Calculated properties

compound & space group & system & method & ΔHf [eV/atom] & experiment \\
\hline
BiCdO2Cl & P21/m & - & BEEF-vdW & -1.27 & - \\
ZrTe3O8 & Ia-3 & - & PBE & -1.61 & - \\
monoclinic Ba2O18Te3V4 & C2/c, no. 15 & - & r2SCAN+rVV10, corrected for spin-orbit coupling & -2.29 & - \\
cubic GaMnNi2 & Fm-3m, no. 225 & - & r2SCANh & -0.43 & formation enthalpy -0.309 eV per atom (give or take 0.04, by high-temperature direct reaction calorimetry) \\
cubic CsSnCl3 & Pm-3m & - & MS2 & -1.56 & - \\
monoclinic GaBr3 (gallium bromide) & P2_1/c, no. 14 & - & rev-vdW-DF2 & -0.78 & GaBr3 (phase not stated): formation enthalpy -386.6 kJ/mol (298 K) \\
triclinic K2B4O7 (dipotassium tetraborate) & P-1, no. 2 & - & r2SCANh & -2.59 & K2B4O7 (phase not stated): formation enthalpy -796.9 kcal/mol, or -2.658 eV/atom (polycrystal, 298 K, solution calorimetry) \\
ferroelectric lithium metaniobate & R3c, no. 161 & - & r²SCAN & -2.80 & formation enthalpy -1338 kJ/mol \\
Td-tungsten(IV) telluride & - & - & BEEF-vdW & -0.05 & formation enthalpy -38 kJ/mol (single crystal, 298.15 K, fluorine combustion calorimetry) \\
sillenite-type bismuth silicon oxide & - & - & PBE & -1.35 & - \\
rhombohedral LiNO3 (lithium nitrate) & R-3c, no. 167 & - & rVV10 & -1.08 & formation enthalpy -115.35 kcal/mol (298 K) \\
B2 AgY & - & at the r2SCAN geometry & RPA & -0.30 & formation enthalpy -53.6 kJ/mol \\